{"formula": "LaNdH2I4", "sg": "P-6m2", "xc": "r²SCAN+rVV10", "average volume per atom [Å^3/atom]": 29.2}
{"formula": "PdPt7", "sg": "Fm-3m", "xc": "DFT-r2SCAN", "average volume per atom [Å^3/atom]": 15.2}
{"formula": "BaPu(AsO4)2", "sg": "C2/m", "xc": "DFT-r2SCAN", "average volume per atom [Å^3/atom]": 16.5}
{"formula": "Sr7Al4Ge9", "sg": "Fmm2", "xc": "DFT-r2SCAN", "average volume per atom [Å^3/atom]": 26.1}
{"formula": "CsNaCuAs", "sg": "P21/m", "xc": "r²SCAN+rVV10", "average volume per atom [Å^3/atom]": 29.2}
{"formula": "Sc6IrAl5", "sg": "Cmmm", "xc": "DFT-r2SCAN", "average volume per atom [Å^3/atom]": 18.7}
{"formula": "Cu3Pd3Te8", "sg": "R-3m", "xc": "r²SCAN+rVV10", "average volume per atom [Å^3/atom]": 24.3}
{"formula": "NaSr3Cl7", "sg": "Cmcm", "xc": "r²SCAN+rVV10", "average volume per atom [Å^3/atom]": 28.8}
{"formula": "Ba3CuPu2O9", "sg": "C2/m", "xc": "DFT-r2SCAN", "average volume per atom [Å^3/atom]": 15.3}
{"formula": "Np(OH)2Cl", "sg": "P21/m", "xc": "r²SCAN+U", "average volume per atom [Å^3/atom]": 12.9}
{"formula": "Bi2Cu2ScO4S2", "sg": "I4/mmm", "xc": "r²SCAN+rVV10", "average volume per atom [Å^3/atom]": 15.0}
{"formula": "YMg14Cu", "sg": "Amm2", "xc": "DFT-r2SCAN", "average volume per atom [Å^3/atom]": 22.5}
{"formula": "Co2ZnAl", "sg": "P4/mmm", "xc": "DFT-r2SCAN", "average volume per atom [Å^3/atom]": 11.5}
{"formula": "CaAuScTe3", "sg": "Cmcm", "xc": "r²SCAN+rVV10", "average volume per atom [Å^3/atom]": 27.2}
{"formula": "Cr4InGaC2", "sg": "P-6m2", "xc": "DFT-r2SCAN", "average volume per atom [Å^3/atom]": 12.7}
{"formula": "Ce2AuP3", "sg": "Pnma", "xc": "DFT-r2SCAN", "average volume per atom [Å^3/atom]": 21.9, "measured": "volume 21.90 Å³/atom (diffraction)"}
{"formula": "Nb4Ni4Si7", "sg": "I4/mmm", "xc": "DFT-r2SCAN", "average volume per atom [Å^3/atom]": 13.1}
{"formula": "Sc2Pd9Bi", "sg": "P4/mmm", "xc": "DFT-r2SCAN", "average volume per atom [Å^3/atom]": 16.2}
{"formula": "BaSr3Ca9", "sg": "Cc", "xc": "DFT-r2SCAN", "average volume per atom [Å^3/atom]": 48.1}
{"formula": "HfTiSi2O8", "sg": "I-4m2", "xc": "DFT-r2SCAN", "average volume per atom [Å^3/atom]": 10.3}
{"formula": "Sc2Cr4Cu3C3", "sg": "C2/c", "xc": "DFT-r2SCAN", "average volume per atom [Å^3/atom]": 12.0}
{"formula": "Nd2Tl", "sg": "P63/mmc", "xc": "DFT-r2SCAN", "average volume per atom [Å^3/atom]": 31.0, "measured": "volume 29.84 Å³/atom (diffraction)"}
{"formula": "La3Mg2Ag", "sg": "Cmmm", "xc": "DFT-r2SCAN", "average volume per atom [Å^3/atom]": 30.1}
{"formula": "BaRuO4F", "sg": "P-1", "xc": "DFT-r2SCAN", "average volume per atom [Å^3/atom]": 16.6}